r²SCAN run on CsRbCaH4 [No. 107] finished: hole mass (harmonic mean over directions) = 1.248 m_e, shear modulus (Hill average) = 11.48 GPa, Young's modulus (Hill average) = 28.21 GPa, elastic constant C11 = 39.01 GPa, elastic constant C12 = 8.51 GPa
SevenNet-0 (machine-learned potential) run on Sr3In2O6 [No. 139] finished: lowest optical phonon at the zone centre (negative if imaginary) = -81.52 cm⁻¹
DD-r²SCANH run on wolframite-type magnesium wolframate [No. 13] finished: calculated smallest direct gap = 5.924 eV [lab value: band gap 4.06 eV (wolframite, direct, optical absorption)]
PET-OMat-S (machine-learned potential) run on Ta3NbV2C6 [No. 99] finished: energy of formation = -0.5 eV per atom
r²SCAN+D3(BJ)-ATM run on SnGeSiO6 [No. 149], biaxially strained by -4.5% in the (0001) plane finished: energy relative to the unstrained cell = 70.69 meV/atom, mean in-plane stress, positive in tension = -27.84 GPa
LDA run on Co2Zn2Ge [No. 164], uniaxially strained by -2.4% along [11-20] finished: density of states within about 0.2 eV of the Fermi level = 0.608 states/eV per atom, energy relative to the unstrained cell = 4.271 meV/atom, uniaxial stress, positive in tension = -4.213 GPa
SevenNet-0+D3(BJ) (machine-learned potential) run on Cs2YbCl4 [No. 139], biaxially strained by -0.75% in the (001) plane finished: energy relative to the unstrained cell = 0.639 meV/atom, mean in-plane stress, positive in tension = -0.395 GPa
GGA-PBEsol run on Mo3Al5 [No. 65] finished: resistivity at 300 K = 45 μΩ cm
rVV10 run on Hf2WS3Se3 [No. 156] finished: shear modulus (Hill average) = 26.58 GPa, Young's modulus (Hill average) = 65.35 GPa, elastic constant C11 = 124.5 GPa, elastic constant C12 = 26.53 GPa, elastic constant C13 = 13.35 GPa, elastic constant C33 = 48.17 GPa
HSE06+D3(BJ) run on YHBrI [No. 160] finished: calculated band gap = 4.0 eV
HSE run on ilmenite-type magnesium metagermanate, uniaxially strained by -3% along [0001] finished: calculated smallest direct gap = 5.950 eV [lab value: unstrained MgGeO3 (Pbca): optical gap 5.68 eV (polycrystal, 295 K, diffuse reflectance)]
GGA-PBEsol run on Ca4Sc6O13 [No. 217] finished: volume = 18 Å³ per atom
LDA+U run on Li2B2STe2Se [No. 5] finished: calculated band gap = 1.5 eV
BEEF-vdW run on In5Al3P8 [No. 8] finished: volume = 24 Å³ per atom
DD-PBE0 run on RbLiCdTe2 [No. 119] finished: calculated smallest direct gap = 2.341 eV
r²SCAN run on La2Pt2SbP [No. 156] finished: calculated band gap = 0.0 eV